First-principles data

DFT-HSE06 run on MoSSe (space group P-6m2) finished: computed minimum vertical band gap = 1.249 eV
AM05 run on AlBNP (space group P-6m2), +2% biaxial strain in the (0001) plane, other dimensions held (remark: doubtful: the gap is so narrow that the bands may be crossed or inverted) finished: computed minimum vertical band gap = 0.463 eV
HSE06@PBE run on h-boron nitride, -1% biaxial strain in the (0001) plane finished: computed minimum vertical band gap = 4.925 eV; vs measured: BN (hexagonal (layered), P63/mmc): smallest direct gap = 6.42 eV (film, 300 K, photocurrent excitation spectroscopy)
DFT-PBEsol run on Al2ScInN4 (space group Pm), on the lattice of InGaAl2N4 finished: computed minimum vertical band gap = 2.262 eV
GW (G0W0@PBE) run on tetragonal perovskite lead(II) titanate finished: computed minimum vertical band gap = 3.896 eV
DFT-PBE run on Al2In3P5 (space group R3m), +2.4% biaxial strain in the (0001) plane finished: computed minimum vertical band gap = 1.051 eV; vs measured: Al2In3P5 (alloy, P63mc): band gap = 2.23 eV (nanostructure, 300 K, photoluminescence)
GW (G0W0@PBE) run on Al3PAsSb (space group P3m1), +0.75% shear strain between [0001] and [11-20] finished: computed minimum vertical band gap = 1.301 eV
PBE0@PBE run on MgSnO2, sheet finished: computed minimum vertical band gap = 3.823 eV